* InAl3P3As (space group Pmm2), neutral P vacancy (site 3 of 3), 64-atom cell: Hartree-Fock total spin moment per cell 1 μB, maximum spin magnetic moment on a single atom 0.162 μB
* FeNiGe(11-20) (space group P6_3/mmc), t_film = 8.0 Å: r²SCAN (remark: not the ground state) D(E) averaged from about 0.2 eV below to about 0.2 eV above EF 0.598 states/eV per atom, spin polarisation near the Fermi level -32.97 %, maximum spin magnetic moment on a single atom 2.989 μB
* SrS3(100) (space group Aea2), t_film = 10.1 Å: LDA (remark: doubtful: it includes the strain energy of another functional's geometry) E_surf 0.4 J m⁻²
* Ru2NiAl2 (space group I4mm): HSE D(E) averaged from about 0.4 eV below to about 0.4 eV above EF 0.679 states/eV per atom
* LaIrZn(100) (space group Pnma), t_film = 10.6 Å: HSE (remark: doubtful: it includes the strain energy of another functional's geometry) E_surf 1.5 J m⁻²
* Ta7Se12 (space group C2/m), 2D form, 1-layer-thick film: r2SCAN+D3(BJ) D(E) averaged from about 0.2 eV below to about 0.2 eV above EF 0.446 states/eV per atom
* RuRh2Pd (space group P4/mmm): r²SCAN D(E) averaged from about 0.4 eV below to about 0.4 eV above EF 1.103 states/eV per atom
* Sc5As4Se (space group Immm), (010) surface, 8.1 Å film: r²SCAN workfunction 3.7 eV
* WTi2O6 (space group C222), substitutional scandium on the tungsten site (ScW), 1 out of 4: optB88-vdW D(E) averaged from about 0.4 eV below to about 0.4 eV above EF 0.335 states/eV per atom, spin polarisation near the Fermi level 8.68 %, total spin moment per cell 4.02 μB, maximum spin magnetic moment on a single atom 0.696 μB
* InN, substitutional manganese on the indium site (MnIn), doped with 4.17% manganese: HSEsol (remark: doubtful) calculated maximum gap around the Fermi energy 0.488 eV [expt.: undoped InN (P63mc): band gap 0.7 eV (photoluminescence)]
* HfTiV2Ge2 (space group Cmcm): r²SCAN formation enthalpy -0.6 eV atom⁻¹
* Au5Ag (space group Cmmm), substitutional magnesium on the silver site (MgAg), 1 out of 6: HSE D(E) averaged from about 0.4 eV below to about 0.4 eV above EF 0.222 states/eV per atom
* ZrGa2Al3(001) (space group C2/c), t_film = 11.7 Å: r2SCAN+SOC workfunction 4.1 eV
* SrCa8Mg4 (space group C2/m), substitutional tantalum on the calcium site (TaCa) (14-fold site), 1 out of 16: PET-MAD-S 1.6 (machine-learned potential) substitutional energy 3.7 eV
* NbWAl6(010) (space group C2/m), t_film = 5.8 Å: AM05 D(E) averaged from about 0.2 eV below to about 0.2 eV above EF 0.345 states/eV per atom
* ZnGeO3 ilmenite, substitutional palladium on the zinc site (PdZn), 1 out of 8: r²SCAN unit-cell edge length a 4.978 angstrom, lattice constant c 13.98 angstrom, mean distance between the dopant and its 3 nearest neighbours 2.142 angstrom, per-atom volume change ΔV/V0 1.445 %